Computed values

TiMg₂GeO₆ (R3)
functional: r2SCAN0
calculated VBM–CBM gap: 6.10 eV

MgSiO₃ (magnesium metasilicate) (R32), at 4 GPa
functional: rigid-ion Morse (force field)
average volume per atom: 8.9 Å^3/atom
lab value: MgSiO3 (Pbca) at ambient pressure: volume = 10.39 Å³/atom (diffraction)